- ε-TiH2 (I4/mmm): DFT (r2SCAN) V/N 7 Å^3/atom [lab value: volume 7.25 Å³/atom (diffraction)]
- GaAlN2 (R3m), at 1.5 GPa: DFT (PBEsol) reciprocal of the direction-averaged inverse hole effective mass 0.513 m₀
- TaMoN2 (P-6m2, hexagonal): DFT (PBEsol) heat of formation -0.9 eV per atom
- α-Sn (Fd-3m, cubic), pressure: 2 GPa: DFT (PBEsol) average DOS within approximately ±0.2 eV of the Fermi level 0.051 states/eV per atom
- SnZnO2 (I-42d, tetragonal): DFT (r2SCAN) ρ 5.862 g/cc, mean nearest-neighbour distance 2.079 Å, unit-cell edge length a 5.050 Å, c 9.600 Å, average of the 4 shortest interatomic distances from the Sn site 2.336 Å
- TiMoN2 (P-6m2, hexagonal): DFT (r2SCAN) heat of formation -1.2 eV per atom
- K3Sb (P63/mmc): DFT (PBEsol) (remark: without LO-TO splitting) maximum zone-center phonon frequency (no LO-TO splitting) 132 cm⁻¹
- sinoite (Si2N2O), pressure: 1.5 GPa: DFT (LDA) V/N 12 Å^3/atom [lab value: Si2N2O (Cmc21) at ambient pressure: volume 11.76 Å³/atom (diffraction)]